| Compound | Symmetry | System | observed | Method | Mean atomic volume [A^3/atom] |
|---|---|---|---|---|---|
| Ta6CN2 | P312, no. 149 | +2.4% uniaxial deformation along [0001] | - | DFT-LDA | 13.2 |
| In5P4Sb | I-4m2 | - | - | GFN1-xTB (tight binding) | 27.9 |
| AsSbSeTe2 | Imm2, no. 44 | - | - | DFT (PBE) | 28.1 |
| SbTaN2O | Fmmm, no. 69 | - | - | DFT (PBE) | 13.3 |
| Sr2ZrTiO6 | Fm-3m, no. 225 | -1% uniaxial deformation along [001] | - | r2SCAN meta-GGA | 13.0 |
| TiGeSi | Fdd2, no. 43 | P = 4.5 GPa | - | DFT (PBE) | 14.6 |
| GaIn3N4 | P3m1, no. 156 | - | - | revPBE | 15.6 |
| orthorhombic NiGe | - | - | volume = 13.40 Å³/atom (diffraction) | PET-MAD-S 1.6 (machine-learned potential) | 13.3 |
| La4AgHgCu2Sb8 | I-42m, no. 121 | -2% uniaxial deformation along [001] | - | DFT (PBE) | 26.1 |
| NiAg | Cmmm, no. 65 | - | - | DFT (PBE) | 14.5 |
| AgPd2FeO4 | C2/m | - | - | DFT (PBEsol) | 12.4 |
| TaNbP4 | Cm, no. 8 | - | - | DFT (PBEsol) | 15.6 |